Computed values

Within LDA, AuAgF6 (P312) is found to have a bulk modulus B0 of 58 GPa.
SrCa2Se3 (P-3m1) was studied in GAM, where its bulk modulus B0 equals 41 GPa.
AlV7 (Cmmm, #65) was studied in PBEsol, where its bulk modulus B0 equals 182 GPa.
AlNi (Pmmn, #59) was studied in PET-OMAD-S (machine-learned potential), where its bulk modulus B0 equals 153 GPa. In the lab, AlNi (Pm-3m) shows a bulk modulus of 158 GPa.
Within PBEsol, InLaMgSr (P4mm, #99) is found to have a bulk modulus B0 of 33 GPa.
Within PET-OMAD-S (machine-learned potential), Al2GaPN2 (P3m1, #156) is found to have a bulk modulus B0 of 132 GPa.
Al2InP2Sb (Cm, #8) was studied in LDA, where its bulk modulus B0 equals 72 GPa.
TiNbZrN3 (P6_322, #182) was studied in MACE-MPA-0 (machine-learned potential), where its bulk modulus B0 equals 289 GPa.
GaNbZrC (P-6m2, #187) was studied in PET-MAD-S 1.6 (machine-learned potential), where its bulk modulus B0 equals 149 GPa.
Within PET-MAD-S 1.6 (machine-learned potential), Ga4Ge2TeSe (I-4) is found to have a bulk modulus B0 of 57 GPa.
Na3KH2O2Cl2 (Pm, #6) was studied in PBEsol, where its bulk modulus B0 equals 23 GPa.
LaLiSe2 (P-3m1, #164) was studied in PBEsol, where its bulk modulus B0 equals 35 GPa.
Within HISS, HgCu2Sr2O2Se2 (I4/mmm, #139) is found to have a bulk modulus B0 of 72 GPa.
Within PET-OMat-S (machine-learned potential), AgZrMg (P4/nmm, #129) is found to have a bulk modulus B0 of 65 GPa.
Ti2NbGe3 (P-6m2) was studied in PBEsol, where its bulk modulus B0 equals 143 GPa.
Within PBEsol, BaAgIn2Ge (Imm2) is found to have a bulk modulus B0 of 52 GPa.
Al4PdSi (I4_1/amd, #141) was studied in SevenNet-0 (machine-learned potential), where its bulk modulus B0 equals 99 GPa.
GaRu3 (I4/mmm, #139) was studied in MACE-MPA-0 (machine-learned potential), where its bulk modulus B0 equals 230 GPa.
Within MACE-MPA-0 (machine-learned potential), AlGaAgRu (F-43m, #216) is found to have a bulk modulus B0 of 139 GPa.
Within MACE-MPA-0 (machine-learned potential), PdFe4Zr (F-43m, #216) is found to have a bulk modulus B0 of 191 GPa.
Within SevenNet-0 (machine-learned potential), Al4ZnSi (I4_1/amd, #141) is found to have a bulk modulus B0 of 76 GPa.
In6Cd2Sr2O12Te (Fmm2, #42) was studied in PBEsol, where its bulk modulus B0 equals 62 GPa.
Within PBEsol, BiIn2AgI6 (R3, #146) is found to have a bulk modulus B0 of 22 GPa.
Ge3C (Imm2) was studied in PET-OMat-S (machine-learned potential), where its bulk modulus B0 equals 68 GPa.
Within PET-OMAD-S (machine-learned potential), Ca2AuP (Fm-3m) is found to have a bulk modulus B0 of 58 GPa.
Ta4CN3 (Pmm2, #25) was studied in MACE-MPA-0 (machine-learned potential), where its bulk modulus B0 equals 366 GPa.
Within HSE06, TaRuGe (P-6m2) is found to have a bulk modulus B0 of 246 GPa.
AlW (Fd-3m, #227) was studied in r2SCAN, where its bulk modulus B0 equals 216 GPa.
Within HSE06, SnPt4Zr (F-43m, #216) is found to have a bulk modulus B0 of 211 GPa.
Within HSE06, Cr4MoSc (F-43m, #216) is found to have a bulk modulus B0 of 234 GPa.
Within PBEsol, Ti2MgCaO6 (R3, #146) is found to have a bulk modulus B0 of 155 GPa.
CdLiCsSe2 (I-4m2, #119) was studied in PET-OMat-S (machine-learned potential), where its bulk modulus B0 equals 21 GPa.